Simulation summary

formula	space group	system	theory	remark	result	expt.
ScTaO4 (scandium tantalate)	#115	in the YTaO4 lattice	DFT (PBE)	doubtful	me* 0.70 mₑ	-
In3P2As	P3m1	-1.5% biaxial strain in the (0001) plane, other dimensions held	GFN1-xTB (tight binding)	-	strain energy per atom 5.616 meV per atom; average of the two in-plane principal stresses (tension taken as positive) -2.306 GPa	-
ordered MoSe0.5S1.5	#156	(0001)-plane biaxial strain: -0.8%	rev-vdW-DF2	-	volume 18.2 Å³/atom	-
rock-salt ScN	Fm-3m	-1% biaxial strain in the (001) plane	DFT (PBE)	-	volume 11.3 Å³/atom	unstrained ScN (Fm-3m): volume 10.94 Å³/atom (diffraction)
MnBr2 (manganese(II) bromide)	-	2D slab	HSE06 hybrid DFT	-	theoretical energy gap 4.23 eV	-
fcc palladium	-	(110)-plane biaxial strain: -1%	GFN1-xTB (tight binding)	-	volume 15.8 Å³/atom	unstrained Pd (Fm-3m): volume 14.75 Å³/atom (diffraction)
SrGaGeH	P3m1	-	MACE-MPA-0 (machine-learned potential)	-	volume 19.2 Å³/atom	-
ordered CdS0.5Se0.5	#166	-	DFT (PBEsol)	-	bulk modulus 77 GPa	-
Cd4Pb2SeS5	P3m1	on the lattice of Cd4Hg2SeS5	GLLB-SC	-	theoretical direct band gap 2.259 eV	-
Cs2SnBr2I4	#44	under uniaxial strain of +0.8% in the [001] direction	DFT (PBE)	-	maximum distance from Cs to its first-shell neighbors 4.238 Å; ⟨ε⊥⟩ -0.223 %	-
KSrTiBiO6	#216	-	MACE-MPA-0 (machine-learned potential)	-	volume 13.7 Å³/atom	-
NbV4GaSn2	#140	-	DFT (PBE)	-	theoretical band gap on the k-point mesh, which may exceed the true gap (0 if below 0.1 eV) 0.00 eV	-
ordered ZnS0.5Se0.5	#115	(001)-plane biaxial strain: +3%	HSE06@PBE	-	theoretical energy gap 2.32 eV	-
ordered SnSe1.25S0.75	#8	-	DFT (PBE)	-	volume 26.8 Å³/atom	-
AuHgSn8	#21	under uniaxial strain of -1.6% in the [100] direction	DFT (PBE)	-	maximum distance from Hg to its first-shell neighbors 3.089 Å	-
antifluorite magnesium plumbide	-	under uniaxial strain of +1.5% in the [001] direction	PET-OMat-S (machine-learned potential)	-	strain energy per atom 0.891 meV per atom; uniaxial normal stress (compression negative) 0.708 GPa	-